First-principles data

Q: What does DFT-PBEsol give for monoclinic PbSi₄Ge₅ [Cm] (remark: doubtful)?
A: The density of states within about 0.2 eV of the Fermi energy is 0.069 states/eV per atom.

Q: What does DFT-PBEsol give for orthorhombic Al₄PAs₂Sb [Pmm2]?
A: The Hill-averaged shear modulus G_H is 37.22 GPa, the Young's modulus E in the Hill approximation is 94.82 GPa, the Poisson's ratio (Hill) is 0.274, the empirically predicted hardness H_V is 5.620 GPa and the longitudinal wave velocity of the polycrystalline aggregate is 5.771 km s⁻¹.

Task: estimate the DFT-PBE result for KLaSn2O6 [Amm2] (+1% biaxial strain in the (010) plane).
Answer: strain energy 1.864 meV per atom and avg. in-plane stress (+ = tension) 2.413 GPa

Task: estimate the DFT-PBEsol result for monoclinic LiAg₇O₄ [C2/m].
Answer: m_e* 1.45 m_e

Q: What does DFT-PBE give for tetragonal InAlP₂ [P4̄m2] (+0.5% biaxial strain parallel to (001))?
A: The strain energy is 0.365 meV per atom and the avg. in-plane stress (+ = tension) is 0.518 GPa.

Experiment gives unstrained La2NiO4 (P42/ncm) an ordered moment of 1.7 μB (for Ni, roughly).
Task: estimate the DFT (r2SCAN) result for orthorhombic La₂NiO₄ [Fmmm] (+6.75% shear, axes [001] and [110]).
Answer: maximum local spin moment 1.496 μ_B, strain energy 14.02 meV per atom and shear stress σ_s 4.967 GPa

Task: estimate the rev-vdW-DF2 result for Pb2SiC [Pmm2].
Answer: distance from lead to the furthest atom in its first coordination sphere 3.172 Å

Q: What does DFT-PBEsol give for trigonal NiPtAsI [P3m1]?
A: The density of states within about 0.2 eV of the Fermi energy is 0.567 states/eV per atom and the mean magnitude of the group velocity on the Fermi surface is 3.730 10⁵ m/s.

Task: estimate the DFT-PBEsol result for Hg2SeTe [P2].
Answer: cell volume per atom 27.7 A^3/atom

Task: estimate the DFT-PBE result for rhombohedral LuYAl₂O₆ [R32] (+1% biaxial strain parallel to (0001)).
Answer: lattice parameter a 5.332 Å, cell parameter along the c axis 12.62 Å, density 6.633 g/cm^3, mean NN distance 1.976 Å, shortest Lu–neighbor distance in the first coordination shell 2.196 Å and distance from lutetium to the furthest atom in its first coordination sphere 2.196 Å

Task: estimate the optB88-vdW result for rhombohedral GeSi₁₃ [R3m] (+2% biaxial strain parallel to (0001)).
Answer: calculated lowest direct bandgap 0.962 eV

Task: estimate the PET-OMat-S (machine-learned potential) result for ilmenite TiFeO3 [R-3].
Answer: total energy with respect to the Cmcm structure -122.3 meV per atom

Task: estimate the DFT (LDA) result for InLiO [P4/mmm].
Answer: lattice parameter a 2.931 Å, cell parameter along the c axis 4.423 Å, density 6.021 g/cm^3, mean NN distance 2.119 Å, shortest Li–neighbor distance in the first coordination shell 2.072 Å and distance from lithium to the furthest atom in its first coordination sphere 2.072 Å

Task: estimate the PET-MAD-S 1.6 (machine-learned potential) result for rhombohedral Al₂PAs [R3m].
Answer: cell volume per atom 21.7 A^3/atom

Task: estimate the SevenNet-0 (machine-learned potential) result for L12 yttrium trialuminide.
Answer: Hill-averaged shear modulus G_H 31.05 GPa, Young's modulus E in the Hill approximation 82.13 GPa, stiffness matrix element C11 104.2 GPa, stiffness matrix element C12 63.67 GPa, stiffness matrix element C44 41.34 GPa and Poisson's ratio (Hill) 0.323

Q: What does DFT-PBEsol give for MgCdSSe [R3m] (-1.2% uniaxial strain along [0001])?
A: The average lateral strain is 0.366 %.

Task: estimate the DFT-PBE result for In2Sc4AlN7 [Imm2].
Answer: cell volume per atom 11.6 A^3/atom

As measured, TiO2 (anatase, I41/amd) has a hole mass of 0.8 m_e.
Task: estimate the DFT-PBE result for fluorite titanium dioxide.
Answer: direction-averaged hole mass m_h (harmonic mean) 0.575 m_e

Task: estimate the MEAM (force field) result for monoclinic Fe₅Co₂Ni₃ [P2/m].
Answer: B_0 202 GPa

Task: estimate the PET-OMAD-S (machine-learned potential) result for CdZn3SSe3 [R3m].
Answer: B_0 62 GPa

Q: What does SCAN give for trigonal CaZn₂P₂ [P3̄m1] (-1% biaxial strain parallel to (0001))?
A: The direction-averaged hole mass m_h (harmonic mean) is 0.242 m_e, the strain energy is 2.386 meV per atom and the avg. in-plane stress (+ = tension) is -1.956 GPa.

Q: What does DFT-PBEsol give for tetragonal EuIn₂Si₂ [P4mm]?
A: The formation energy per atom is -0.01 eV atom⁻¹.

Q: What does DFT-PBEsol give for cristobalite-type boron arsenate (+3% biaxial strain in (110), no Poisson relaxation)?
A: The mean NN distance is 1.519 Å, the shortest B–neighbor distance in the first coordination shell is 1.480 Å and the distance from boron to the furthest atom in its first coordination sphere is 1.480 Å.

Task: estimate the DFT-PBE result for trigonal Co₂Ni₂Cu₄Al₇ [P3m1] (-3.6% biaxial strain parallel to (0001)).
Answer: density of states within about 0.4 eV of the Fermi energy 0.661 states/eV per atom, electron spin polarization in an energy window around E_F -46.49 %, maximum local spin moment 1.362 μ_B and avg. in-plane stress (+ = tension) -10.82 GPa

Task: estimate the DFT-PBE result for cubic Sr₂CaMoO₆ [Fm3̄m].
Answer: B_0 116 GPa

Task: estimate the DFT-PBE result for tetragonal LiPbN [P4₂/mmc] (at a pressure of 3 GPa).
Answer: cell volume per atom 16.5 A^3/atom

Task: estimate the DFT (LDA) result for monoclinic La₂ScAlO₆ [C2/m] (+3% biaxial strain parallel to (100)).
Answer: m_e* 0.88 m_e

Task: estimate the DFT-PBEsol result for perovskite calcium ruthenium trioxide (uniaxial strain ∥ [100]: -0.8%).
Answer: distance from calcium to the furthest atom in its first coordination sphere 2.656 Å and average lateral strain 0.329 %

Task: estimate the DFT-PBEsol result for InGa2Sb3 [P3m1].
Answer: formation energy per atom -0.09 eV atom⁻¹

Q: What does PBE+D3(BJ) give for trigonal WMoSe₃Te [P3m1] (-1% biaxial strain parallel to (0001))?
A: The out-of-plane strain normal to (0001) is 0.406 %.

Task: estimate the DFT (LDA) result for monoclinic Ga₃AlN₂AsP [Cm].
Answer: lattice parameter a 7.050 Å, cell parameter along the b axis 7.018 Å, cell parameter along the c axis 4.961 Å, density 5.008 g/cm^3, mean NN distance 2.069 Å and β (conventional cell) 90.07 deg

Task: estimate the GFN1-xTB (tight binding) result for rhombohedral GeSi₉ [R3m] (uniaxial strain ∥ [11̄00]: -1%) (remark: doubtful: the gap is so narrow that the bands may be inverted).
Answer: direction-averaged hole mass m_h (harmonic mean) 0.295 m_e